* Co2Cr (Immm, orthorhombic): r2SCAN (remark: doubtful) average volume per atom 11.1 Å³/atom
* Mg5SSe2Te2 (Cm, monoclinic): MS0 enthalpy of formation -1.24 eV/atom
* InAl3N2As2 (P3m1), at 10 GPa: HSE06 wavenumber of the lowest-lying optical phonon at the Brillouin zone centre (negative if imaginary) 43.26 cm^-1
* As2Fe3Ni3Sb (P-62m, hexagonal): LDA (remark: not the ground state) density of states within about 0.4 eV of the Fermi energy 0.946 states/eV per atom, spin polarization near the Fermi level -49.75 %, maximum site-projected spin moment 2.615 μB
* NbRuZn (P63/mmc, hexagonal): MACE-MPA-0 (machine-learned potential) (remark: without LO-TO splitting) highest phonon wavenumber at q = 0 (without LO–TO splitting) 249 cm^-1
* FeLaMnSn2 (I-4m2, tetragonal): PET-OMat-S (machine-learned potential) (remark: not the ground state) average volume per atom 22.4 Å³/atom
* Ta2CAs (R3m): rVV10 enthalpy of formation -0.43 eV/atom
* SnAs2Se4 (R-3m): rVV10 Hill shear modulus 26.64 GPa, Young's modulus (Voigt–Reuss–Hill average) 66.67 GPa, C11 94.07 GPa, C12 28.43 GPa, C13 29.38 GPa, C33 53.50 GPa
* Ag2Se2Sr (P-3m1, trigonal): rSCAN (remark: doubtful: it includes the strain energy of another functional's geometry) enthalpy of formation -1.01 eV/atom
* C2Ge2MoTa3 (P3m1, trigonal): MACE-MPA-0 (machine-learned potential) average volume per atom 13.8 Å³/atom
* PdAu7 (Fm-3m): PBEsol enthalpy of formation -0.04 eV/atom
* GaGeMn2 (Fm-3m, cubic): r2SCAN net magnetization 1.73 μ_B/atom
* Ge2MnRuY (F222, orthorhombic): HSE12 density of states within about 0.4 eV of the Fermi energy 0.272 states/eV per atom, spin polarization near the Fermi level -3.37 %, maximum site-projected spin moment 4.087 μB
* AuCuMgY (F-43m, cubic): PET-OMat-S (machine-learned potential) enthalpy of formation -0.50 eV/atom
* NbRuMo2 (Imm2): PBEsol bulk modulus K 263 GPa
* copper thiophosphate (Pmn21, orthorhombic), +1.6% (001) biaxial strain: PBEsol wavenumber of the lowest-lying optical phonon at the Brillouin zone centre (negative if imaginary) 66.66 cm^-1
* AlPd2Sn3 (Pn-3m, cubic): HSE06 enthalpy of formation -0.50 eV/atom
* Pb2S2SeSn (C2/c, monoclinic): vdW-DF3-opt1 (remark: doubtful: it includes the strain energy of another functional's geometry) enthalpy of formation -0.60 eV/atom
* AlCoMn2 (F-43m, cubic), +1.5% (110) biaxial strain: HSE06 (remark: doubtful: the run may have ended in a false, metastable or unconverged electronic or spin state) net magnetization 2.05 μ_B/atom; vs experiment: unstrained AlCoMn2 (inverse Heusler, F-43m): saturation moment per atom = 0.487 μB (arc-melted)
* Ag2AlGaSr (Imm2, orthorhombic): HSE06 density of states within about 0.2 eV of the Fermi energy 0.312 states/eV per atom
* Ge3SnTe8 (P-4, tetragonal): HSE06 calculated lowest direct band-gap energy E_dir 0.506 eV
* LaFeGe3 (I4mm): HSE06 calculated band gap 0.00 eV
* Ga4InP3Sb2 (R3m, rhombohedral), +3% (0001) biaxial strain: r2SCAN average volume per atom 25.9 Å³/atom
* LaOPZn (R-3m, rhombohedral), -1.5% [11-20] uniaxial strain: HSE06 calculated band gap 1.96 eV; vs experiment: unstrained LaOPZn (phase not stated): optical gap = 1.7 eV (direct allowed; weak absorption tail below 3 eV, assigned with bulk data and calculations, optical absorption)
* InNaSe2 (P-3m1, trigonal): BEEF-vdW average volume per atom 25.3 Å³/atom; vs experiment: InNaSe2 (R-3m): volume = 23.79 Å³/atom (diffraction)
* SrLaNaSSe2 (Cmcm), on the lattice of SrLaAgSSe2: HISS+SOC calculated band gap 2.63 eV
* barium triselenide (Cmcm, orthorhombic): PBEsol average volume per atom 32.1 Å³/atom; vs experiment: BaSe3 (P-421m): volume = 28.15 Å³/atom (diffraction)
* BeCd3STe3 (P3m1, trigonal): WC calculated band gap 0.40 eV
* wurtzite gallium phosphide (P63mc, hexagonal), at 0.5 GPa: r2SCAN (remark: without LO-TO splitting) highest phonon wavenumber at q = 0 (without LO–TO splitting) 378 cm^-1; vs experiment: GaP (zinc blende, F-43m) at ambient pressure: highest zone-centre phonon = 367 cm⁻¹ (Raman spectroscopy)
* NaSe4TeTl (Cm, monoclinic): r2SCAN wavenumber of the lowest-lying optical phonon at the Brillouin zone centre (negative if imaginary) 24.18 cm^-1
* AgAu2Nb (P4/mmm, tetragonal): PET-OMAD-S (machine-learned potential) (remark: without LO-TO splitting) highest phonon wavenumber at q = 0 (without LO–TO splitting) 193 cm^-1
* AsIn7Sb6 (R3m, rhombohedral): r2SCAN lattice parameter a 4.594 angstrom, c-axis lattice parameter 78.72 angstrom, crystallographic density D_x 5.573 g/cm3, mean NN distance 2.795 angstrom